Simulation summary

Zn2SSe [P-4m2]
functional: DFT-PBEsol
theoretical density: 4.829 g/cc
mean distance to the closest neighbouring atom: 2.361 Å
lattice constant a: 3.889 Å
unit cell dimension c: 5.498 Å
average distance from the Zn site to its 4 nearest neighbors: 2.382 Å

SnPbTi₂O₆ [P4mm, no. 99]
functional: DFT-PBEsol
remark: doubtful: it includes the strain energy of another functional's geometry
formation energy from the elements: -2.34 eV/atom

ordered Cd₀.₆₂₅Zn₀.₃₇₅S₀.₈₇₅Se₀.₁₂₅ [R3m, no. 160]
functional: DFT-PBE
CBM effective mass: 0.12 mₑ

cadmium(II) bromide (CdBr₂), nanosheet
functional: DFT-PBEsol
E_vac − E_CBM: 3.84 eV

ordered Zr₁.₅Ti₁.₅InC [P-4m2, no. 115], +0.75% (001) biaxial strain
functional: DFT-PBE
(001) out-of-plane strain: -0.386 %

ZrTaN₂ [R-3m, no. 166], at 6 GPa
functional: DFT-r2SCAN
mean density of states in a window of roughly ±0.2 eV centred on EF: 0.330 states/eV per atom
Fermi velocity averaged over the Fermi surface: 9.914 10⁵ m/s

HfZrS4, sheet, +2% biaxial strain in its plane
functional: DFT (LDA)
ionisation energy: 6.62 eV

ordered Ni₃Ga₀.₅Al₀.₅ [P4/mmm, no. 123], -3% (001) biaxial strain
functional: DFT-PBEsol
total magnetic moment per atom: 0.13 Bohr magnetons per atom

tungsten phosphide (WP) [P-6m2, no. 187]
functional: rSCAN
mean density of states in a window of roughly ±0.2 eV centred on EF: 0.368 states/eV per atom
Fermi velocity averaged over the Fermi surface: 6.920 10⁵ m/s

PbTiO₂Te [I4mm, no. 107]
functional: HSE03
calculated electronic band gap: 0.00 eV

HfZr₂NbO₈ [P-4m2, no. 115]
functional: DFT-PBE
remark: doubtful: it includes the strain energy of another functional's geometry
formation energy from the elements: -3.27 eV/atom

H₂ZnO₂, nanosheet, isotropic in-plane strain of +2%
functional: DFT-PBEsol
calculated electronic band gap: 2.34 eV

SbAsP2 [P1], +4.5% shear strain between [010] and [100]
functional: PBE+D3(BJ)
calculated electronic band gap: 0.00 eV

indium monosulfide (InS) [P6₃/mmc, no. 194]
functional: DFT-PBE
mean density of states in a window of roughly ±0.2 eV centred on EF: 0.338 states/eV per atom

MoSTe [P3m1, no. 156], -0.5% (0001) biaxial strain
functional: PBE+D3(BJ)
mean density of states in a window of roughly ±0.4 eV centred on EF: 0.119 states/eV per atom
total energy per atom referenced to zero strain: 0.777 meV atom⁻¹
mean in-plane stress (negative in compression): -1.073 GPa

wurtzite aluminum antimonide
functional: r2SCAN+D3(BJ)
volume: 29.0 Å3/atom
measured: AlSb (F-43m): volume = 28.86 Å³/atom (diffraction)